trirutile Cr2TeO6 | r2SCAN | integrated molar absorption coefficient of the strongest IR line 2499 km/mol per formula unit | volume-normalised total infrared band strength 78.45 km/mol per Å³ | strongest IR peak intensity normalized to the sum of all IR intensities 34 % | maximum zone-center phonon frequency without the nonanalytic correction 779 cm⁻¹
triclinic TiFeO3 in P-1 | r2SCAN+U | integrated molar absorption coefficient of the strongest IR line 902 km/mol per formula unit | volume-normalised total infrared band strength 113.28 km/mol per Å³ | strongest IR peak intensity normalized to the sum of all IR intensities 15 % | maximum zone-center phonon frequency without the nonanalytic correction 688 cm⁻¹; vs lab value: TiFeO3 (ilmenite, R-3): highest zone-centre phonon = 681.7 cm⁻¹ (300 K, Raman spectroscopy)
orthorhombic GeS in Cmc2_1 | r2SCAN+rVV10 | integrated molar absorption coefficient of the strongest IR line 378 km/mol per formula unit | volume-normalised total infrared band strength 22.31 km/mol per Å³ | strongest IR peak intensity normalized to the sum of all IR intensities 40 % | maximum zone-center phonon frequency without the nonanalytic correction 312 cm⁻¹
monoclinic ScBiO4 in P2/c | r2SCAN+rVV10 | integrated molar absorption coefficient of the strongest IR line 1067 km/mol per formula unit | volume-normalised total infrared band strength 82.11 km/mol per Å³ | strongest IR peak intensity normalized to the sum of all IR intensities 17 % | maximum zone-center phonon frequency without the nonanalytic correction 679 cm⁻¹
orthorhombic VY3O6 in Ibca | r2SCAN | integrated molar absorption coefficient of the strongest IR line 1210 km/mol per formula unit | volume-normalised total infrared band strength 64.37 km/mol per Å³ | strongest IR peak intensity normalized to the sum of all IR intensities 14 % | maximum zone-center phonon frequency without the nonanalytic correction 608 cm⁻¹
monoclinic CuV2P3O12 in C2 | r2SCAN+U | integrated molar absorption coefficient of the strongest IR line 4783 km/mol per formula unit | volume-normalised total infrared band strength 156.05 km/mol per Å³ | strongest IR peak intensity normalized to the sum of all IR intensities 14 % | maximum zone-center phonon frequency without the nonanalytic correction 1167 cm⁻¹
LiLa4CuO8 in Cmmm | r2SCAN | integrated molar absorption coefficient of the strongest IR line 2302 km/mol per formula unit | volume-normalised total infrared band strength 61.80 km/mol per Å³ | strongest IR peak intensity normalized to the sum of all IR intensities 20 % | maximum zone-center phonon frequency without the nonanalytic correction 701 cm⁻¹; vs lab value: La2Li0.5Cu0.5O4 (alloy, I4/mmm): highest zone-centre phonon = 710 cm⁻¹ (infrared transmission of powder in KBr)
popovite (Cu5O10As2) | r2SCAN+U | integrated molar absorption coefficient of the strongest IR line 1390 km/mol per formula unit | volume-normalised total infrared band strength 47.97 km/mol per Å³ | strongest IR peak intensity normalized to the sum of all IR intensities 15 % | maximum zone-center phonon frequency without the nonanalytic correction 836 cm⁻¹